SiSSe (space group C2/m, no. 12), -4.5% (001) biaxial strain, out-of-plane dimension fixed by r2SCAN+D3(BJ) -> theoretical VBM–CBM gap 2.4 eV
SrYAu$_2$Zn$_2$ (space group C2/m, no. 12) by HSEsol -> theoretical VBM–CBM gap 0.0 eV
CdPbP$_2$ (space group I$\bar{4}$2d, no. 122), constrained to the CdGeP$_2$ lattice by HSE06 hybrid DFT -> theoretical VBM–CBM gap 0.7 eV
BaTe (space group Pm-3m), -1% biaxial strain in the (001) plane by TASK -> theoretical VBM–CBM gap 1.9 eV
rhombohedral ordered Ba₀.₅Sr₀.₅SeO₃ (space group No. 148) by r2SCANh -> theoretical VBM–CBM gap 5.5 eV
BaNb2O6 (space group C2/m) by evGW0@r2SCAN -> theoretical VBM–CBM gap 5.7 eV; vs lab value: BaNb2O6 (C2221): band gap = 3.77 eV (powder, diffuse reflectance)
vacancy-ordered double perovskite Cs$_2$ZrBr$_6$ (space group Fm$\bar{3}$m, no. 225) by HSE06 hybrid DFT -> theoretical VBM–CBM gap 4.0 eV; vs lab value: Cs2ZrBr6 (Fm-3m): optical gap = 3.76 eV (nanostructure, UV-visible absorption onset)
C2H3AgClN (space group P21/m), at 4.5 GPa by evGW0@PBEsol -> theoretical VBM–CBM gap 5.2 eV
VW (space group Cmmm, no. 65) by HSEsol -> theoretical VBM–CBM gap 0.0 eV
Al$_2$TaC$_3$ (space group P$\bar{3}$m1, no. 164), ε$_{biax}$ = -2% in the (10$\bar{1}$0) plane by HSE06 hybrid DFT -> theoretical VBM–CBM gap 0.0 eV
BSi$_2$As (space group I$\bar{4}$2d, no. 122), ε$_{biax}$ = -1.5% in the (001) plane by HLE17 -> theoretical VBM–CBM gap 0.7 eV
YVO$_4$ (space group I4$_1$/amd, no. 141) by HSE06 hybrid DFT -> theoretical VBM–CBM gap 4.6 eV; vs lab value: optical gap = 4.0 eV (absorption edge, approximate)
TaCo$_2$Cu (space group Immm, no. 71) by HSE06 hybrid DFT -> theoretical VBM–CBM gap 0.0 eV
Ge$_7$Si$_3$ (space group R3m, no. 160), ε$_{biax}$ = +1.6% in the (11$\bar{2}$0) plane by HSEsol -> theoretical VBM–CBM gap 0.8 eV
Ba2Sr2Pd (space group P4/mmm) by HSE06 hybrid DFT -> theoretical VBM–CBM gap 0.0 eV
CaRh$_3$GaGe (space group P$\bar{6}$m2, no. 187) by r2SCAN meta-GGA -> theoretical VBM–CBM gap 0.0 eV